First-principles data

formula, space group, case, theory, remark, result, measured
Ba3SrNb2O9, P-3m1, -, DFT-PBEsol, -, computed direct band gap 2.960 eV, -
Li3SbNi2O6, C2/c, -, MACE-MPA-0 (machine-learned potential), -, bulk modulus K 104 GPa, -
Ga6SbPTe4, C2/m, -, PBE+D3(BJ), -, computed E_g 0.00 eV, -
Al4P2AsSb, P-42m, -, MACE-MPA-0+D3(BJ) (machine-learned potential), -, lowest q = 0 optical phonon frequency ν_opt (minus sign if imaginary) 84.75 cm^-1, -
Sn4AgAu2Cu, P2/m, -, DFT-r2SCAN, -, electronic DOS in a window of about ±0.2 eV centered on the Fermi energy 0.315 states/eV per atom, -
chalcopyrite copper gallium telluride, I-42d, -, DFT-PBEsol, -, V/N 26.8 A^3/atom, -
Ge2SiN4, P21/m, "(010) biaxial strain, ε = -2.4%", SevenNet-l3i5+D3(BJ) (machine-learned potential), -, V/N 11.3 A^3/atom, -
Zr3VN4, Pm-3m, +1% biaxial strain in the (001) plane, PW91, -, electronic DOS in a window of about ±0.4 eV centered on the Fermi energy 0.282 states/eV per atom; highest spin moment of any atom 1.878 μB, -
Al2YLuO6, R32, -, DFT-r2SCAN, -, m_e* 1.14 m0, -
CsCl-type RuAl, -, -, DFT-PBEsol, -, V/N 13.2 A^3/atom, volume 13.39 Å³/atom (diffraction)
Fe3O4, I41md, -, DFT-PBE, -, net magnetic moment μ 0.00 μ_B/atom, "Fe3O4 (inverse spinel, Fd-3m): saturation moment per atom 0.57 μB"
Ge2SbScTe5, P3m1, -, vdW-DF-C09, -, hole effective mass m_h* harmonically averaged over directions 0.086 m0, -
Zn4RbAs3, P4/mmm, "(001) biaxial strain, ε = -0.75%", DFT-PBE, -, unit-cell edge length a 4.184 angstrom; cell parameter along the c axis 10.54 angstrom; D_calc 5.143 g/cm^3; mean nearest-neighbour distance 2.683 angstrom; minimum first-shell coordination distance d_min of Zn 2.517 angstrom; largest Zn–ligand distance in the first coordination shell 2.666 angstrom, "unstrained Zn4RbAs3 (P4/mmm): a = 4.171, c = 10.355 Å (200 K, diffraction)"
GaIn2AlO6, P-6m2, -, MACE-MPA-0 (machine-learned potential), -, elastic constant C44 99.54 GPa; Hill-averaged Poisson ratio 0.300; longitudinal sound velocity v_l (polycrystalline) 6.702 km/s; transverse sound velocity v_t of the polycrystalline aggregate 3.582 km/s; elastic Debye temperature θ_D 525.8 K, -
CaZrB4C4, P4/m, -, MACE-MPA-0 (machine-learned potential), -, lowest q = 0 optical phonon frequency ν_opt (minus sign if imaginary) 127.2 cm^-1, -
Re3TaS6Te2, P-6m2, -, PBE+D3(BJ), -, electronic DOS in a window of about ±0.4 eV centered on the Fermi energy 0.661 states/eV per atom; spin polarization near E_F 7.66 %; highest spin moment of any atom 0.365 μB, -
HTaO3, R-3, -, RPBE, -, V/N 11.6 A^3/atom, -
silver chromium disulfide (AgCrS2), R3m, -, PBE+rVV10L+U, -, highest spin moment of any atom 3.096 μB, "ordered moment 2.66 μB (for Cr, at 1.5 K, by neutron diffraction, on a powder)"
V2Ta2Ba5O15, P-3m1, -, PBE+U, -, net magnetic moment μ 0.00 μ_B/atom, -
PtRb2C2, P-3m1, -, DFT-PBE, -, lowest q = 0 optical phonon frequency ν_opt (minus sign if imaginary) 35.62 cm^-1, -
AlTiBi2O6, Fm-3m, -, DFT-PBEsol, -, unit-cell edge length a 7.687 angstrom; D_calc 8.610 g/cm^3; mean nearest-neighbour distance 2.062 angstrom, -
PbHgO3, R32, -, SevenNet-l3i5 (machine-learned potential), -, bulk modulus K 106 GPa, -
Ga5CdLi6, P3m1, -, SevenNet-0 (machine-learned potential), without LO-TO splitting, highest phonon wavenumber at q = 0 (without LO–TO splitting) 286 cm^-1, -
SnCoLa2O6, Fm-3m, 2.5 GPa, DFT-HSE06, -, net magnetic moment μ 0.10 μ_B/atom, -